Simulation summary

## monoclinic ZrO2 (P21/c), (001) surface, 10.4 Å film
r2SCAN results
remark: doubtful: it includes the strain energy of another functional's geometry
surface energy per unit area: 1.55 J/m²
experiment: ZrO2 (monoclinic, P21/c): mean surface energy = 1.9 J/m² (surface enthalpy, derived from experimental data)

## Co4AgPd3 (R-3m)
EAM (force field) results
isotropic shear modulus μ (Hill approximation): 60.29 GPa
polycrystalline Young's modulus (Hill): 163.3 GPa
C11: 283.8 GPa
C12: 144.7 GPa
C13: 129.4 GPa
C33: 303.4 GPa

## tetragonal Na₄MgTe₂BrCl (I4mm)
PBE+D3(BJ) results
atomic volume: 26.1 Å3/atom

## monoclinic TiVO₄ (Pc)
PBE results
electronic density of states near the Fermi level (within about 0.4 eV): 0.352 states/eV per atom
spin polarization near the Fermi level: 91.84 %
largest local spin magnetic moment μ_spin: 0.933 μB

## AlBN₂, film with its surfaces parallel to the (112̄0) planes, ~7 Å thick, outermost N replaced by Sb
PBE+D3(BJ) results
calculated direct gap Eg,dir: 1.386 eV

## tetragonal CrAu₄ (I4/m)
PBE results
net magnetic moment μ: 0.78 Bohr magnetons per atom

## triclinic AuH₄CoO₄ (P1̄), 2D slab, 1L nanosheet
r2SCAN+rVV10 results
remark: doubtful: the cells may differ in a second way, such as a distortion that only some of them made, so their differences needn't come from the stated change
cleavage energy Ecl: 0.06 J/m²

## hexagonal NbWS₄ (P6̄m2), V_Nb[0], 24-atom cell, chemical potentials of the pure elements
LDA results
remark: doubtful: it includes the strain energy of another functional's geometry
energy of formation: 5.86 eV

## monoclinic HfZrSn₂Se₈ (C2)
PET-OMat-S+D3(BJ) (machine-learned potential) results
formation enthalpy: -0.60 eV per atom

## monoclinic AgInCl₄ (C2/m), 2D slab, thickness of 2 layers
LDA results
ionization energy: 6.81 eV

## monoclinic ordered MoS₀.₇₅Te₁.₂₅ (Pm), Moᵢ[0], periodic cell with 24 atoms
rev-vdW-DF2 results
largest displacement magnitude among host-lattice atoms: 0.242 Å

## rhombohedral dibismuth tritelluride (R3̄m)
HSE06@PBE results
calculated band gap: 0.53 eV
experiment: band gap = 0.15 eV (rhombohedral tetradymite, spectroscopy)

## hexagonal Ti₃Ni₃BSi₂ (P6̄2m)
MACE-MPA-0 (machine-learned potential) results
atomic volume: 12.3 Å3/atom

## alpha-cristobalite-like carbon dioxide (P4₁2₁2), V_C[0], periodic cell with 24 atoms
r2SCAN results
average displacement of first-nearest-neighbor atoms away from the defect site: 0.097 Å
largest displacement magnitude among host-lattice atoms: 0.136 Å

## antiperovskite Ca3NBi (Pm-3m)
PET-OMAD-S (machine-learned potential) results
maximum zone-centre phonon frequency ω_max of the modelled cell: 312.2 cm^-1

## trigonal Ge₅Si₂C (P3m1), (112̄0) surface plane, 9.4 Å thick film
r2SCAN results
ionization energy: 4.96 eV

## orthorhombic ordered Sn₀.₂₅Si₀.₇₅ (Pmma), V_Sn[0], Si-rich limit, 32-atom supercell
PBE results
energy of formation: 1.04 eV

## MgZnO2 (P3m1), (11-20) surface, 6.6 Å film
HSE06@PBE results
ionization energy: 7.21 eV

## tetragonal SnSi₂CGe₂ (I4̄m2), (100) surface plane, 7.3 Å thick film
PBE results
work function φ: 4.78 eV

## TaMo₄, film with its surfaces parallel to the (0001) planes, approximately 14 Å thick, {111} in cubic notation
PBE results
electronic density of states near the Fermi level (within about 0.2 eV): 0.717 states/eV per atom

## fcc elemental ruthenium, (111) surface plane, 8.7 Å thick film
PBE results
electronic density of states near the Fermi level (within about 0.2 eV): 1.717 states/eV per atom

## hexagonal SrIn₂SbP (P6₃mc)
MACE-MPA-0 (machine-learned potential) results
atomic volume: 31.0 Å3/atom

## tetragonal ZrCuInBi (P4/nmm), (100) surface plane, 4.2 Å thick film
PBE results
work function φ: 4.38 eV

## La3Y3TaNbO14 (P1)
TPSS results
remark: doubtful: it includes the strain energy of another functional's geometry
mixing enthalpy with respect to Pm La₃Y₃Ta₂O₁₄ and Pm La₃Y₃Nb₂O₁₄: 0.005 meV atom⁻¹